DFT results

Task: estimate the GFN1-xTB (tight binding) result for Si3C5 [P-43m] (remark: without LO-TO splitting).
Answer: top optical phonon 827 cm⁻¹

Task: estimate the vdW-DF2 result for Co2YSi2 [I4/mmm].
Answer: density of states within about 0.2 eV of the Fermi level 0.548 states/eV per atom

Q: What does PET-MAD-S 1.6 (machine-learned potential) give for cubic Laves phase Al2Ca?
A: The volume is 21 Å³ per atom.
Measurements on it find a volume of 21.49 Å³/atom (diffraction).

Task: estimate the PET-MAD-S 1.6 (machine-learned potential) result for B2 CdAu.
Answer: volume 19 Å³ per atom
Experiment gives CdAu (Pm-3m) a volume of 18.30 Å³/atom (diffraction).

Q: What does DFT (PBEsol) give for BST 50/50 [Amm2] (+1.5% uniaxial strain along [001]) (remark: doubtful)?
A: The hole mass (harmonic mean over directions) is 1.266 m_e.

Task: estimate the DFT (PBEsol) result for Sn4SiGe3 [P3m1] (-1.5% biaxial strain in the (0001) plane).
Answer: strain normal to the (0001) plane 0.924 %

Task: estimate the HSE06@PBE result for SnHfPb2O6 [P4/mmm].
Answer: calculated band gap 3.6 eV

Task: estimate the mBJ result for NaLiBi2O6 [R3].
Answer: calculated band gap 1.3 eV

Q: What does LAK give for zincospiroffite (Zn2Te3O8) (+3% biaxial strain in the (001) plane)?
A: The calculated band gap is 4.0 eV.
Measurements on unstrained Zn2Te3O8 (C2/c) find a band gap of 3.75 eV (single crystal, optical absorption).

Q: What does PBE+U give for Gd3Si2S8Br [C2/c]?
A: The energy of formation is -1.8 eV per atom.

Q: What does DFT (PBEsol) give for SnMgO2 [P21/m]?
A: The lattice constant a is 4.991 Å, the lattice constant b is 3.517 Å, the lattice constant c is 7.473 Å, the density is 4.553 g/cm³, the mean distance to the nearest neighbour is 2.036 Å and the β of the conventional cell is 103.3 °.

Q: What does GFN1-xTB (tight binding) give for Ga4InN5 [R3m] (+1.5% biaxial strain in the (0001) plane)?
A: The energy relative to the unstrained cell is 3.582 meV/atom and the mean in-plane stress, positive in tension is 2.713 GPa.